How well do first-principles methods describe C6H18O8P2Zn (C2/c)?

### Volume
| source | value | notes |
|---|---|---|
| r²SCAN+rVV10 | 9.05 Å³/atom | calculated |
| experiment | 9.61 Å³/atom | 120 K, diffraction |